compound; symmetry; case; experimental value; method; result
Ca2Al2O5; Ima2; -; a = 14.469 Å (powder, Rietveld refinement, on the paper's own axes), density = 3.481 g/cm³ (X-ray density); HSE; "unit-cell parameter a 14.38 angstrom; lattice parameter b 5.414 angstrom; cell parameter along the c axis 5.235 angstrom; calculated density 3.490 g/cm³; mean nearest-neighbour distance 1.924 angstrom; average nearest-neighbor distance around Ca (CN = 7) 2.425 angstrom"
Hf3PtS8; P2/m; 2D sheet, 1L; -; HSE06+D3(BJ); electron effective mass 0.55 mₑ